Calculated properties

## Ti4Co3Pd (C2/m, monoclinic)
r2SCAN meta-GGA results
remark: doubtful
V/N: 14.1 A^3/atom

## Au3TaSe2S2 (Cmm2, orthorhombic)
GGA-PBEsol results
V/N: 26.1 A^3/atom

## Fe5Pt4Pd (P4/mmm, tetragonal)
GGA-PBEsol results
V/N: 13.4 A^3/atom

## CaMoO4 (calcium molybdenum oxide) (P2/c, monoclinic)
r2SCAN meta-GGA results
V/N: 12.9 A^3/atom
lab value: CaMoO4 (I41/a): volume 12.99 Å³/atom (298 K, diffraction)

## Li4S3OH4 (Pm, monoclinic)
GGA-PBEsol results
V/N: 13.0 A^3/atom

## CaPdBN (P4/nmm, tetragonal)
r2SCAN meta-GGA results
V/N: 13.5 A^3/atom

## Pd2Ni3 (Pm)
MACE-MPA-0 (machine-learned potential) results
V/N: 12.8 A^3/atom

## YNi4GaAl2 (R-3m, rhombohedral)
r2SCAN+rVV10 results
V/N: 14.2 A^3/atom

## ordered Sn0.5Ge0.5Bi2Se4 (Cm, monoclinic)
PET-MAD-S 1.6+D3(BJ) (machine-learned potential) results
V/N: 27.8 A^3/atom

## RhPtGe (F-43m, cubic)
HSE06 hybrid DFT results
V/N: 15.7 A^3/atom

## Cr12Ga2Sn (I4/m, tetragonal)
r2SCAN meta-GGA results
V/N: 12.2 A^3/atom

## InAlGaN3 (Pmn21, orthorhombic)
HSE06 hybrid DFT results
V/N: 12.2 A^3/atom

## BiIn3Te6 (P21/m, monoclinic)
r2SCAN+D3(BJ) results
V/N: 33.0 A^3/atom

## β-elemental tin (I41/amd, tetragonal)
r2SCAN meta-GGA results
V/N: 27.6 A^3/atom
lab value: volume 27.06 Å³/atom (298 K, diffraction)

## MgTe (Fm-3m)
TM results
V/N: 25.6 A^3/atom
lab value: MgTe (P63mc): volume 32.42 Å³/atom (diffraction)

## Li3AlGa2O6 (Cm, monoclinic)
r2SCAN+D3(BJ) results
V/N: 10.3 A^3/atom

## ordered Ti3Te0.5Se0.5 (Pm-3, cubic)
HSE06 hybrid DFT results
V/N: 16.4 A^3/atom

## MoW4Al (C2/m, monoclinic)
GGA-PBEsol results
V/N: 15.5 A^3/atom

## Y3PtIn5 (P-62m, hexagonal)
r2SCAN meta-GGA results
V/N: 24.0 A^3/atom

## ordered Ga0.2Al0.8N (I4/m, tetragonal)
MS0 results
V/N: 8.4 A^3/atom

## In2Ga3As4Bi (F222, orthorhombic)
PET-OMat-S (machine-learned potential) results
V/N: 28.0 A^3/atom

## ordered Hf0.7Zr0.3 (Immm, orthorhombic)
GGA-PBEsol results
V/N: 21.7 A^3/atom

## CsHg2TlSe4 (I222)
PET-MAD-S 1.6+D3(BJ) (machine-learned potential) results
V/N: 34.2 A^3/atom

## Na2ScSbS4 (P2/m, monoclinic)
WC results
V/N: 21.1 A^3/atom

## PdCuSn2 (P-3m1)
r2SCAN meta-GGA results
V/N: 19.3 A^3/atom

## K2MnReF12 (R-3m, rhombohedral)
GGA-PBEsol results
V/N: 14.7 A^3/atom

## Co7Ni2 (P-31m, trigonal)
r2SCAN meta-GGA results
V/N: 10.7 A^3/atom

## Nb2Pd2Pt (Cmcm, orthorhombic)
GGA-PBEsol results
V/N: 15.6 A^3/atom

## LaPdZn (Pnma, orthorhombic)
HSE06 hybrid DFT results
V/N: 21.9 A^3/atom

## CaPdAuGa2 (P4/nmm, tetragonal)
r2SCAN+rVV10 results
V/N: 19.1 A^3/atom

## AcLaTl2Te2Se2 (P2/m, monoclinic)
HSE06 hybrid DFT results
V/N: 37.0 A^3/atom

## Be2H3BO5 (P1, triclinic)
r2SCAN+D3(BJ) results
V/N: 8.1 A^3/atom